DFT results

MgCd3S3Se in Pmmm, +1.5% biaxial strain in the (100) plane / HSE / length of lattice vector a 3.820 angstrom / b lattice parameter 5.543 angstrom / c 7.843 angstrom / density ρ 5.367 g/cm3 / average nearest-neighbour interatomic distance 2.717 angstrom / distance from sulfur to the closest atom in its first coordination shell 2.699 angstrom
Ti2VMo2 in R-3m, at 6 GPa / r²SCAN / length of lattice vector a 4.375 angstrom / c 13.48 angstrom / density ρ 7.546 g/cm3 / average nearest-neighbour interatomic distance 2.628 angstrom / distance from vanadium to the closest atom in its first coordination shell 2.700 angstrom / longest V bond length in the first coordination shell 3.045 angstrom
C28H12F4N4O2S2 in P-1, at p = 2 GPa / r²SCAN+D3(BJ) / length of lattice vector a 6.568 angstrom / b lattice parameter 7.620 angstrom / c 11.30 angstrom / density ρ 1.864 g/cm3 / average nearest-neighbour interatomic distance 1.235 angstrom / distance from nitrogen to the closest atom in its first coordination shell 1.157 angstrom [measured: C28H12F4N4O2S2 (P-1): a = 7.971, b = 11.72, c = 7.066 Å (single crystal, 298 K, single-crystal X-ray diffraction, on the paper's own axes)]
SnPt2S2Se4 in P3m1, [1-100] axis strained uniaxially by +2.4% / r²SCAN+D3(BJ) / length of lattice vector a 3.761 angstrom / c 16.32 angstrom / density ρ 7.494 g/cm3 / average nearest-neighbour interatomic distance 2.526 angstrom / distance from tin to the closest atom in its first coordination shell 2.587 angstrom / longest Sn bond length in the first coordination shell 2.700 angstrom